Compound & Symmetry & Case & Functional & Result & expt. \\
\hline
SnGe$_{2}$N$_{4}$ & P2$_{1}$/m & neutral Ge-site vacancy (site 1 of 2), 28-atom cell & r²SCAN & net magnetic moment of the simulation cell (spin only) 4 Bohr magnetons; largest on-site spin moment 0.658 Bohr magnetons & - \\
rock-salt TaC & Fm-3m & (110) surface, 7.9 Å film & RPBE & calculated VBM–CBM gap 0.0 eV & - \\
ordered Cd$_{0.25}$Zn$_{0.75}$O & P3m1 & - & HSE & calculated widest DOS gap near the Fermi level E$_{F}$ 1.655 eV; calculated energy separation between the highest filled and lowest empty states 1.655 eV & Cd0.25Zn0.75O (alloy, P63mc): band gap 2.46 eV (film, near-band-edge luminescence) \\
YGe$_{2}$SbTe$_{5}$ & P3m1 & neutral Te-site vacancy (next to 3 Ge and 3 Sb), 36-atom cell & DFT-LDA & calculated widest DOS gap near the Fermi level E$_{F}$ 0.317 eV; calculated energy separation between the highest filled and lowest empty states 0.162 eV & - \\